Relaxed structures from a DFT study of interstitial N in C (Fd-3m)

They can include metastable forms and reference structures, such as a clean host or a free molecule. Learned potentials proposed many of the starting structures, and made any amorphous part.

A periodic cell (C128N, net moment 1 μB), relaxed in r2SCAN with forces of up to 0.38 eV/Å left:
129
Lattice="7.1195 -7.1195 0 7.1195 0 7.1195 0 -7.1195 7.1195" pbc="T T T"
N 6.91 -6.674 0.444
C 4.854 -3.98 1.335
C 3.157 -2.247 1.335
C 6.445 -5.756 1.362
C 1.553 -0.492 1.381
C 7.588 -8.419 2.189
C 3.978 -4.888 2.231
C 2.228 -3.111 2.223
C 5.688 -6.667 2.269
C 6.674 -7.545 3.091
C 4.854 -5.784 3.138
C 8.459 -5.804 3.093
C 3.105 -4 3.119
C 6.67 -4.018 3.101
C 1.338 -2.215 3.105
C 4.907 -2.229 3.119
C 3.157 -0.445 3.137
C 7.571 -10.234 4.004
C 5.794 -8.454 3.99
C 9.348 -8.452 4.001
C 4.003 -6.674 4.005
C 7.564 -6.674 3.991
C 2.228 -4.896 4.008
C 5.779 -4.897 4.001
C 4.004 -3.114 4.004
C 6.68 -9.348 4.889
C 4.912 -7.566 4.884
C 8.451 -7.566 4.886
C 3.156 -5.783 4.872
C 6.68 -5.782 4.885
C 10.218 -5.783 4.884
C 1.338 -4.013 4.903
C 4.906 -4 4.89
C 8.45 -4 4.889
C 3.105 -2.229 4.89
C 6.67 -2.211 4.908
C 4.855 -0.445 4.87
C 2.319 -6.666 5.742
C 7.588 -12.049 5.819
C 5.794 -10.248 5.784
C 9.347 -10.237 5.786
C 4.036 -8.463 5.775
C 7.565 -8.459 5.779
C 11.097 -8.46 5.778
C 5.798 -6.675 5.777
C 9.329 -6.673 5.777
C 4.031 -4.888 5.778
C 7.562 -4.89 5.779
C 5.779 -3.111 5.787
C 1.553 -5.736 6.628
C 6.446 -0.473 6.646
C 6.674 -11.146 6.693
C 4.912 -9.354 6.672
C 8.451 -9.352 6.672
C 3.179 -7.577 6.662
C 6.683 -7.567 6.671
C 10.211 -7.568 6.67
C 4.92 -5.781 6.67
C 8.448 -5.781 6.671
C 11.95 -5.771 6.661
C 3.157 -3.981 6.673
C 6.68 -3.996 6.672
C 10.218 -3.994 6.672
C 4.854 -2.248 6.674
C 8.459 -2.203 6.694
C 5.688 -11.968 7.571
C 9.439 -11.97 7.556
C 4.004 -10.233 7.564
C 7.564 -10.247 7.564
C 11.123 -10.234 7.564
C 2.319 -8.497 7.572
C 5.798 -8.46 7.563
C 9.329 -8.46 7.565
C 12.808 -8.499 7.557
C 1.063 -6.672 7.567
C 4.045 -6.674 7.564
C 7.564 -6.674 7.564
C 11.081 -6.674 7.564
C 5.798 -4.888 7.565
C 9.329 -4.888 7.563
C 7.564 -3.101 7.564
C 8.459 -11.145 8.434
C 6.674 -2.202 8.435
C 6.68 -9.352 8.455
C 10.218 -9.354 8.456
C 4.92 -7.568 8.458
C 8.448 -7.567 8.457
C 11.95 -7.577 8.467
C 3.18 -5.772 8.467
C 6.683 -5.781 8.457
C 10.211 -5.78 8.458
C 4.913 -3.994 8.456
C 8.451 -3.996 8.456
C 7.544 -12.056 9.301
C 5.779 -10.237 9.341
C 9.332 -10.247 9.344
C 12.913 -10.22 9.344
C 4.031 -8.46 9.35
C 7.561 -8.459 9.348
C 7.565 -4.889 9.349
C 9.439 -13.802 9.387
C 11.156 -12.004 9.353
C 11.09 -8.463 9.353
C 5.798 -6.673 9.35
C 9.329 -6.675 9.35
C 10.237 -11.126 10.232
C 8.45 -9.349 10.238
C 12.012 -9.342 10.232
C 6.68 -7.566 10.243
C 10.218 -7.566 10.244
C 4.912 -5.782 10.244
C 8.451 -5.782 10.242
C 6.68 -3.999 10.239
C 11.123 -13.793 11.124
C 9.333 -12.013 11.11
C 12.913 -12.013 11.138
C 7.557 -10.234 11.124
C 11.123 -10.234 11.123
C 5.779 -8.451 11.127
C 9.333 -8.455 11.137
C 7.564 -6.674 11.137
C 12.012 -11.126 12.016
C 10.237 -9.342 12.016
C 8.459 -7.544 12.035
C 6.674 -5.803 12.036
C 12.808 -13.801 12.858
C 11.09 -12.004 12.894
C 9.333 -10.221 12.903
C 7.544 -8.412 12.946
